Task: estimate the DFT-PBEsol result for an ultrathin sheet of Mo1 S4 W1 (uniaxial strain of +2% in the sheet plane, transverse to the shortest primitive vector).
Answer: strain energy 4.559 meV per atom and in-plane uniaxial stress (+ tensile, − compressive) 2.645 N/m

Q: What does DFT-PBE give for Y2GeO5 (space group C2/c)?
A: The shortest bond length from Ge to its first coordination sphere is 1.760 angstrom and the longest Ge–neighbour distance in the first coordination sphere is 1.792 angstrom.

Q: What does DFT (LDA) give for C2 Ge2 Hf1 Si3 (space group P3m1) (remark: doubtful: it includes the strain energy of another functional's geometry)?
A: The formation enthalpy is 0.09 eV/atom.

Task: estimate the DFT (LDA) result for BaSrHf2O6 (space group Amm2) (-1% biaxial strain in the (001) plane).
Answer: m_e* 0.44 m₀

Q: What does DFT-PBEsol give for Ge1 Ni8 Si7 (space group Cm) (biaxially strained by -1.5% in the (001) plane)?
A: The longest Ni–neighbour distance in the first coordination sphere is 2.752 angstrom and the (001) out-of-plane strain is 1.319 %.

Q: What does DFT-PBE give for As1 Hg1 Se2 (space group R3̄m)?
A: The volume per atom is 23.9 A^3/atom.

Task: estimate the DFT-PBE result for CdMgSn2O6 (space group R3) (+2.4% biaxial strain in the (11-20) plane).
Answer: m_e* 0.21 m₀

Task: estimate the DFT-r2SCAN result for Cd1 O2 Zn1 (space group P3m1) (ε_biax = +1.5% in the (0001) plane, all other strains zero).
Answer: calculated bandgap 0.36 eV

Q: What does DFT-r2SCAN give for In2YAl3N6 (space group Cm)?
A: The calculated bandgap is 1.95 eV.

Task: estimate the PBE+D3(BJ) result for BiSb3SeTe5 (space group Cm).
Answer: unit-cell edge length a 15.23 angstrom, unit cell dimension b 4.219 angstrom, unit-cell edge length c 9.473 angstrom, density 7.062 g/cc, average distance from each atom to its closest neighbor 2.879 angstrom and conventional unit cell angle β 93.94 deg

In experiments on Al0.5In0.5N (alloy, wurtzite, P63mc), the optical gap is 2.56 eV (film, sputtered on sapphire, degenerate n-type 10^20-10^21 cm-3, Burstein-Moss shifted).
Task: estimate the DFT-PBEsol result for Al1 In1 N2 (space group P4/mmm) (P = 3 GPa).
Answer: calculated bandgap 1.20 eV

Q: What does HSE06@PBE give for Cl6 Cs2 La1 Na1 (space group Fm3̄m) (lattice fixed to that of Cs₂NaInCl₆)?
A: The calculated bandgap is 6.73 eV.

Task: estimate the PET-MAD-S 1.6 (machine-learned potential) result for Pt3 Si4 Ti1 (space group Pm).
Answer: formation enthalpy -0.61 eV/atom

Q: What does PBE+U give for Li2 Mg1 O8 V3 (space group P31c)?
A: The formation enthalpy is -2.58 eV/atom.

Q: What does DFT-PBEsol give for Mg4 N4 V1 (space group P4̄3m) ((111)-layered antiferromagnetic order)?
A: The calculated bandgap is 0.00 eV.

Task: estimate the DFT-PBEsol result for GeSi9 (space group R3m) (+1.6% uniaxial strain along [0001]).
Answer: average transverse strain -0.281 %

Q: What does DFT-PBE give for Bi1 Ga2 O6 Sc1 (space group R3)?
A: The calculated bandgap is 2.70 eV.

Q: What does DFT-r2SCAN give for La1 Pb2 Sn1 (space group P4/mmm) (remark: doubtful)?
A: The average electron speed at the Fermi level is 5.696 10⁵ m/s.

Q: What does DFT-PBEsol give for Co2 Ir1 Pt5 Si8 (space group Cm)?
A: The formation enthalpy is -0.75 eV/atom.

Task: estimate the revTPSS result for Au1 Cu1 O1 (space group Cmme) (lattice fixed to that of AgCuO).
Answer: calculated bandgap 0.00 eV

Q: What does PBE0@PBE give for Al2 Ga1 In1 O6 (space group Cm) (ε_biax = +1.5% in the (010) plane, all other strains zero)?
A: The calculated bandgap is 5.02 eV.

As measured, unstrained Si3N4 (P31c) has an optical gap of 5.6 eV (powder, diffuse reflectance edge).
Task: estimate the PBE0@PBE result for alpha-Si₃N₄ (+5.4% shear, axes [0001] and [11̄00]).
Answer: calculated bandgap 6.65 eV

Q: What does PET-OMAD-S (machine-learned potential) give for Cl16 Ga4 Hg11 P4 (space group C2/m) (-2% strain applied along the [001] axis)?
A: The strain energy is 0.881 meV per atom and the uniaxial stress (tension positive) is -0.452 GPa.

In experiments on unstrained CsI (Pm-3m), the density is 4.5 g/cm³ (Na-activated phosphor).
Q: What does DFT-PBE give for CsCl-type CsI (space group Pm-3m) (-1.2% biaxial strain in the (110) plane)?
A: The density is 4.300 g/cc, the average distance from each atom to its closest neighbor is 3.996 angstrom, the shortest bond length from I to its first coordination sphere is 3.996 angstrom, the longest I–neighbour distance in the first coordination sphere is 4.053 angstrom and the (110) out-of-plane strain is 0.917 %.

Q: What does DFT-r2SCAN give for Cd1 Ge2 Li2 Sn1 (space group R3m)?
A: The density of states within about 0.2 eV of the Fermi energy is 0.134 states/eV per atom.

Task: estimate the DFT (LDA) result for Al2 Ni3 Ti3 (space group Pm) (biaxially strained by +2% in the (001) plane).
Answer: density of states within about 0.2 eV of the Fermi energy 0.944 states/eV per atom

Task: estimate the HSE06@PBE result for Al3 As2 In3 P4 (space group Cm) (biaxially strained by +1.6% in the (010) plane).
Answer: calculated bandgap 1.91 eV

Task: estimate the HSE06@PBE result for Pt1 S4 Zr1 (space group P3m1).
Answer: calculated lowest direct band-gap energy E_dir 2.146 eV

Q: What does DFT-PBEsol give for Mo6 S8 Sb1 (space group R3̄)?
A: The volume per atom is 17.7 A^3/atom.

When Ga2 Th1 (I41/amd) is measured, the band gap is 0 eV (Cc type, tetragonal, a metal, no gap).
Task: estimate the HSEsol result for Ga2 Th1 (space group I4₁/amd).
Answer: calculated bandgap 0.00 eV

Q: What does DFT-r2SCAN give for Ca2 In1 O6 Ta1 (space group I4/m)?
A: The formation enthalpy is -2.94 eV/atom.

Task: estimate the DFT-PBE result for SnSi3 (space group Fmm2).
Answer: softest optical mode frequency at q = 0 (negative if unstable) 94.42 1/cm